| Crystal | Space group | Case | Method | Remark | Result | measured |
|---|---|---|---|---|---|---|
| AsF₅ | I4/m | ε_biax = +1.6% in the (001) plane | PBE0@PBE | - | calculated band gap Eg 6.87 eV | - |
| Pb₂SiSe₄ | P2₁/c | ε_[001] = +2%, uniaxial | DFT (PBE) | - | calculated minimum direct band gap 1.828 eV | - |
| alpha-MnTe | P63/mmc | - | CHGNet 0.3.0 (machine-learned potential) | not the ground state | mean atomic volume 22.7 Å³/atom | volume = 25.70 Å³/atom (300 K, diffraction) |
| VWTi2O8 | Pmmm | - | SevenNet-l3i5 (machine-learned potential) | doubtful: it relaxed to a cell whose proportions differ from the given one's by over 8%; without LO-TO splitting | highest-frequency Γ mode without LO–TO splitting 708 1/cm | - |